ordered ZrSi0.75Ge1.25 (space group Cm, No. 8)
functional: DFT-LDA
remark: doubtful: it includes the strain energy of another functional's geometry
formation enthalpy: -0.67 eV per atom

aluminum arsenate (space group F-43m, No. 216)
functional: r2SCAN meta-GGA
electron effective mass: 0.52 m_0

Sc5FePo6 (space group P-31m)
functional: r2SCAN meta-GGA
remark: not the ground state
calculated E_g: 0.00 eV

HgZn3S4 (space group R3m)
functional: r2SCANh
calculated E_g: 1.85 eV

Zn2Ru3Ge (space group P2/m, No. 10)
functional: r2SCAN meta-GGA
a-axis lattice constant: 4.239 Å
lattice parameter b: 2.982 Å
unit cell dimension c: 6.727 Å
density ρ: 10.43 g/cm3
mean nearest-neighbour distance: 2.546 Å
mean Ge–neighbor distance (8 nearest neighbors): 2.544 Å

ordered In0.8Ga0.2As (space group Imm2, No. 44), [100] axis strained uniaxially by -1%
functional: r2SCAN meta-GGA
remark: without LO-TO splitting
top zone-centre optical mode: 246 cm⁻¹
expt.: unstrained In0.8Ga0.2As (alloy, F-43m): highest zone-centre phonon = 250 cm⁻¹ (far-infrared reflectivity)

AuLiF2 (space group R-3m, No. 166)
functional: DFT (PBEsol)
highest Gamma-point phonon wavenumber of the calculated cell: 487.3 cm⁻¹

ZnLiSbO4 (space group I-4, No. 82)
functional: PET-OMAD-S+D3(BJ) (machine-learned potential)
Voigt–Reuss–Hill shear modulus: 17.46 GPa
aggregate Young's modulus Y (VRH): 46.71 GPa
c11: 52.55 GPa
c12: 38.29 GPa
c13: 53.65 GPa
c33: 85.00 GPa

WTaTi2N2 (space group P4mm, No. 99)
functional: r2SCAN+SOC
volume per atom: 12.3 Å³/atom

CoRuZrSc (space group F-43m, No. 216), with the lattice vectors of ScZrRuIr
functional: DFT (PBEsol)
remark: doubtful
average v_F: 3.454 10⁵ m/s

In5N2PAs2 (space group R3m, No. 160)
functional: HSE06 hybrid DFT
volume per atom: 22.3 Å³/atom

Al3Pt4Ti (space group I4/mmm, No. 139), with the lattice vectors of TiRu4Al3
functional: HSE06 hybrid DFT
minimum optical phonon frequency ω_min at the Γ point (imaginary modes negative): 35.02 cm⁻¹

SnNiPdTi (space group F-43m, No. 216)
functional: DFT (PBEsol)
minimum optical phonon frequency ω_min at the Γ point (imaginary modes negative): 87.45 cm⁻¹

Sc3Hf2AlRh6 (space group Immm)
functional: DFT (PBEsol)
density ρ: 9.858 g/cm3
mean nearest-neighbour distance: 2.713 Å
a-axis lattice constant: 4.518 Å
lattice parameter b: 6.258 Å
unit cell dimension c: 13.54 Å
mean Hf–neighbor distance (8 nearest neighbors): 2.752 Å

V2CGe MAX phase, at 9 GPa
functional: HSE06 hybrid DFT
density of states N(E) averaged over approximately E_F ± 0.2 eV: 0.340 states/eV per atom

Ir2Ni (space group P-3m1)
functional: r2SCAN meta-GGA
calculated E_g: 0.00 eV